Simulation summary

crystal; symmetry; case; functional; result; measured
Ba1 O48 Pb14 Sn1 Ti16; P4mm; -; r2SCAN; cell volume per atom 13 Å³ per atom; -
Al2 Cd1 O4; Pnma; -; HSE06; calculated band gap 4.4 eV; -
LiVS2; P31m; -; r2SCAN; calculated E_g (direct) 0.39 eV; -
Ti3Po2O10; P-4m2; -; HSE06; cell volume per atom 11 Å³ per atom; -
As1 Ga1 Ge2 Si4; R3m; temperature: 300; r2SCAN; κ_L,c(300 K) from DFT (r2SCAN) + phonon BTE 42.80 W/mK; -
Cs3VO4; Pmmn; -; r2SCAN; net spin moment 0.0 Bohr magnetons per atom; -
Mo1 Nb3 V7 Zr1; R3m; -; r2SCAN; "calculated density 7.28 g/cm3; cohesive energy (E_coh) 5.30 eV per atom; total DOS at the Fermi energy 1.414 per eV per atom"; -
Ta2V3Ge; R-3m; -; isotropic Eliashberg theory in r²SCAN; T_c (isotropic Migdal–Eliashberg) 4.8 K; -
As7 Ge1 Si8; P2/m; -; r2SCAN; bulk modulus K 22 GPa; -
Cd2InAsS2; Cmc21; (310) surface; r2SCAN; surface energy 0.4 J/m^2; -
Ge1 In3 Te4; R-3m; spin-orbit: if heavy; Eliashberg theory (on r²SCAN's linear response, with PBEsol's spin-orbit correction); "clean-limit coherence length (r2SCAN, with any SOC correction) 49 nm; relative spread of the superconducting gap over the Fermi surface (r2SCAN, with any SOC correction) 19 %; r2SCAN λ⟨ω²⟩ with spin-orbit correction where applied 89 meV²"; -
Ac1 Ga1 N2; P212121; -; r2SCAN; formation enthalpy -0.9 eV per atom; -
Ba1 S8 Sn7; Cm; -; r²SCAN+rVV10; bulk modulus K 33 GPa; -
O4 Sb2 Zn1; P42/mbc; temperature: 900, bands: hse06, carriers: electrons, doping: 19; strained cells' stresses (r²SCAN); longitudinal modulus used as AMSET input 78 GPa; -
Ga1 S4 Sb1; I-4; (100) face; r²SCAN+rVV10; surface energy 0.4 J/m^2; -
Al1 Ga1 O3; C2/m; temperature: 300; Boltzmann equation in PET-MAD, on a structure that the potential relaxed and DFT didn't; "average lattice thermal conductivity at 300 K from the Boltzmann transport equation with a machine-learned potential 24.96 W/mK; MLIP-BTE lattice thermal conductivity κ_L in the best-conducting direction at 300 K 33.68 W/mK; LTC in the most thermally resistive direction at 300 K from the phonon Boltzmann equation with MLIP force constants 18.22 W/mK; κ_L,max/κ_L,min at 300 K (MLIP, BTE) 1.85; average lattice thermal conductivity without isotope scattering at 300 K from the Boltzmann transport equation with a machine-learned interatomic potential 25.33 W/mK; average fractional linewidth Γ/ω at T = 300 K from the phonon BTE with an ML potential 1.00 %"; -
Ta7 W1; P-4m2; -; r2SCAN; cell volume per atom 18 Å³ per atom; -
tetragonal BaTiO3; P4mm; -; r2SCAN; "calculated density 5.97 g/cm3; decomposition energy ΔE_d (compound minus competing phases) -38 meV/atom; cohesive energy (E_coh) 6.44 eV per atom"; density 6.02 g/cm³ (tetragonal, calculated from crystal structure)
S4 Ta1 Ti1; P2/m; -; r²SCAN+rVV10; "degree of current spin polarization (negative when minority-spin dominated) 0.00 %; Fermi velocity (RMS average) 5.07 10⁵ m/s; minimum plasma frequency over all directions 1.24 eV; ρλ product 20.2 10⁻¹⁶ Ω m²; ρ × λ (best axis) 12.8 10⁻¹⁶ Ω m²; ρ × λ (worst-case axis) 156.9 10⁻¹⁶ Ω m²"; -
Li2Lu2CO2; R-3m; -; r2SCAN; net spin moment 0.0 Bohr magnetons per atom; -
Hf1 O3 Rb2; Cmc21; -; r²SCAN0; calculated band gap 5.4 eV; -
Ag1 At1; F-43m; -; r²SCAN+rVV10; "calculated density 7.03 g/cm3; decomposition energy ΔE_d (compound minus competing phases) 60 meV/atom"; -
TlSe-type TlInTe2; -; temperature: 600, bands: hse06, carriers: electrons, doping: 19; strained cells' levels (r²SCAN, without spin-orbit coupling); electron DP constant 1.2 eV; -
As4 Ca1 Ga4; P-3m1; -; r²SCAN, Reuss's bound at 300 K; B_R (300 K, r2SCAN) 62.9 GPa; -
S3 Sb1 Sc1; Pna21; -; r²SCANh; net spin moment 0.0 Bohr magnetons per atom; -
In1 Te4 Zr2; P2/m; -; r²SCAN+rVV10; bulk modulus K 29 GPa; -
Au1 Bi1 Pb3 S5; R3m; -; HSE06 with spin-orbit coupling; "uniaxial spin fraction at the CB edge (HSE06) 50 %; conduction-band-edge spin splitting calculated with HSE06 0.000 meV; E_g (HSE06+SOC) 0.52 eV; single-axis spin fraction at the valence band edge in HSE06 58 %; spin splitting at the top of the valence band with the HSE06 hybrid functional 14 meV; linear spin-splitting coefficient at the valence band maximum (HSE06) 0.16 eV Å"; -
Bi2O3; P-421c; -; r²SCAN+rVV10; formation enthalpy -1.3 eV per atom; Bi2O3 (P21/c): formation enthalpy -577 kJ/mol (298 K)
Sc4MgP4S; I4/mmm; -; Meep, on r²SCAN; "WGP extinction ratio at λ = 365 nm 25.7 dB; transmittance of the wire-grid polarizer at 365 nm 66 %"; -
Cd1 Rh2 Se4; Fd-3m; temperature: 300, grain: 50; Boltzmann equation in the hybrid HSE06; "HSE06-BTE ⟨κ_l⟩ at 300 K 12.50 W/mK; lattice thermal conductivity along the least conductive direction at 300 K (BTE, HSE06) 12.50 W/mK; HSE06 Boltzmann-transport lattice thermal conductivity anisotropy (highest/lowest direction) at 300 K 1.00; mean relative phonon linewidth at 300 K (BTE, HSE06) 0.71 %; wave-like tunneling fraction of κ_L at 300 K from the Boltzmann transport equation with HSE06 2.14 %; directionally averaged HSE06 κ_L at 300 K with 50 nm grains 3.9 W/mK"; -
monoclinic CaSi2O5; -; temperature: 600; Boltzmann equation in r²SCAN; "orientationally averaged κ_lat at 600 K from r2SCAN 5.7 W/mK; lattice thermal conductivity along the least conductive direction at 600 K (BTE, r2SCAN) 5.04 W/mK; lattice thermal conductivity anisotropy ratio κ_max/κ_min at 600 K (BTE, r2SCAN) 1.34; mean relative phonon linewidth at 600 K (BTE, r2SCAN) 2.90 %; fraction of the phonon thermal conductivity carried by interband tunneling at 600 K (r2SCAN BTE) 17.00 %"; -
Ca1 O3 Ti1; R-3; -; HSE06; calculated band gap 5.4 eV; Ca1 O3 Ti1 (Pnma): band gap 3.2 eV (powder, 295 K, UV-vis absorption)